{"formula": "YScBiO", "sg": "P4/nmm", "xc": "r²SCAN+rVV10", "area-weighted mean surface energy from the Wulff construction [J/m2]": 0.80, "surface area fraction of the dominant form on the equilibrium crystal shape [%]": 49, "equilibrium morphology flatness": 1.098, "Wulff shape elongation": 1, "sphericity Ψ of the equilibrium particle shape": 0.94, "formation energy of a 5 nm nanoparticle [eV/atom]": -1.798}
{"formula": "Ga35ScSe36", "sg": "No. 156", "xc": "HSE06+D3", "enthalpy of formation [eV/atom]": -0.68}
{"formula": "RhPtCa2O6", "sg": "No. 12", "xc": "DFT-r2SCAN", "shear modulus G [GPa]": 79, "Young's modulus (Y) [GPa]": 206}
{"formula": "ScZr3N", "sg": "Pm-3m", "case": "(100) surface", "xc": "DFT-r2SCAN", "remark": "on the ScZr side of (100), next to Sc and Zr", "E_ads(dissociated H2, adjacent fragments, r2SCAN) [eV]": -1.72}
{"formula": "BiAsS3", "sg": "No. 33", "xc": "DFT-r2SCAN", "density ρ [g cm⁻³]": 4.81, "energy relative to competing phases [meV per atom]": 43, "cohesive energy [eV/atom]": 3.04}
{"formula": "(111)-oriented yttrium pyrogermanate surface", "sg": "No. 12", "xc": "DFT-r2SCAN", "γ_surf [J/m2]": 1.22}
{"formula": "Ba6Ga7O16", "sg": "I-43d", "xc": "DFT-r2SCAN", "enthalpy of formation [eV/atom]": -2.46}
{"formula": "SnLiSbSe3", "sg": "No. 14", "xc": "r²SCAN+rVV10", "enthalpy of formation [eV/atom]": -0.61}
{"formula": "GaZr4C2", "sg": "No. 63", "case": "F as a dilute alloying solute", "xc": "DFT-r2SCAN", "solution energy of F on the C site [eV]": -4.18, "E_sol(F_C) at the solubility limit [eV]": 0.86, "ΔV per F-for-C substitution [Å3]": 1.8}
{"formula": "IrV4C2", "sg": "No. 63", "xc": "DFT-r2SCAN", "area-weighted mean surface energy from the Wulff construction [J/m2]": 2.444, "surface area fraction of the dominant form on the equilibrium crystal shape [%]": 50, "equilibrium morphology flatness": 1.01, "Wulff shape elongation": 1.05, "sphericity Ψ of the equilibrium particle shape": 0.90, "formation energy of a 5 nm nanoparticle [eV/atom]": -0.304}
{"formula": "Mo3Mn2O8", "sg": "No. 186", "xc": "DFT-r2SCAN", "maximum on-site magnetic moment [μB]": 4.07, "saturation magnetisation μ_0M_s [T]": 0.00, "energy gain of the FM state over the most stable alternative spin configuration [meV per magnetic atom]": -20, "measured": "ordered moment 4.2 μB (for Mn, 2 K, neutron powder diffraction)"}
{"formula": "Al2MgGeN4", "sg": "No. 121", "xc": "DFT-HSE06", "calculated VBM–CBM gap [eV]": 4.73}
{"formula": "(110)-oriented InAg2Mg surface", "sg": "No. 225", "xc": "the study of adsorption in BEEF-vdW (on RPBE's structures)", "σ(E_ads) of COOH from the BEEF-vdW ensemble [eV]": 0.25, "σ_BEEF-vdW(ΔE_ads(COOH) − ΔE_ads(HCOO)) [eV]": 0.22, "σ(E_ads) of HCOO from the BEEF-vdW ensemble [eV]": 0.37}
{"formula": "C16 NiZr2", "case": "compare: mixture", "xc": "LDA against the same mixture relaxed again", "energy above the competing phase assemblage in the local-density approximation [meV per atom]": -37}
{"formula": "thallium tantalum selenide", "sg": "No. 217", "xc": "DD-RSH-CAM with spin-orbit coupling", "calculated VBM–CBM gap [eV]": 2.71}
{"formula": "MnNiP2", "sg": "Pmc21", "case": "no spin", "xc": "DFT-r2SCAN", "density ρ [g cm⁻³]": 6.30, "cohesive energy [eV/atom]": 4.10, "density of states at the Fermi level [per eV per atom]": 0.712}